GW (G0W0@PBEsol) predicts that A-type yttrium oxide (+1% isotropic strain within the (11-20) plane) has a calculated E_g of 5.9 eV. In the lab, unstrained Y2O3 (cubic, Ia-3) shows a band gap of 5.6 eV. DFT (LDA) predicts that GaAl3PSbAs2 [Amm2] has a calculated E_g of 0.6 eV. HSE06@PBE predicts that MgZnO2 [P3m1] (+1% isotropic strain within the (0001) plane) has a calculated E_g of 3.7 eV. Experiment gives MgZnO2 (alloy, P63mc) a band gap of 4.5 eV (film). DFT-r2SCAN predicts that a two-dimensional structure of SnGeO2 (uniaxial strain of +2.4% parallel to the shortest primitive vector) has a calculated E_g of 3.3 eV. PBEsol+D3(BJ) gives B1 calcium sulfide a calculated E_g of 2.1 eV. Measurements on CaS (Fm-3m) find a band gap of 4.43 eV. DFT-PBE gives Sr2ScNbO6 [P4/mmm] a calculated E_g of 2.5 eV. SCAN predicts that In2PAs [P-4m2] has a calculated E_g of 0.5 eV. LAK predicts that Li4PdCdIn2 [R3m] has a calculated E_g of 0.0 eV. DFT-PBE gives Ti3VWC5 [R3m] (shear strain of +1.5% between the [0001] and [1-100] directions) a calculated E_g of 0.0 eV. DFT-PBE predicts that Al3BN4 [P3m1] has a calculated E_g of 4.2 eV. HSE06@PBE gives Cd3ZnS3Se [Ima2] a calculated E_g of 1.9 eV. DFT-r2SCAN predicts that wurtzite aluminum arsenide has a calculated E_g of 2.1 eV. When AlAs (zincblende, F-43m) is measured, the band gap is 2.15 eV (300 K, indirect). r²SCAN+D4 gives AlB5N6 [P-6m2] a calculated E_g of 3.9 eV. GW (G0W0@PBE) gives beta-gallium selenide a calculated E_g of 1.8 eV. Experiment gives GaSe (P63/mmc) a band gap of 2.0 eV. HSE06@PBE gives SiGe [R-3m] a calculated E_g of 0.9 eV. In experiments on Si0.5Ge0.5 (alloy, amorphous), the optical gap is 1.45 eV (film, hydrogenated a-Si,Ge:H, about 50 at.% Ge, glow discharge, Tauc plot). DFT-PBE predicts that HfTi3O8 [C2/m] (+1% isotropic strain within the (100) plane) has a calculated E_g of 2.0 eV.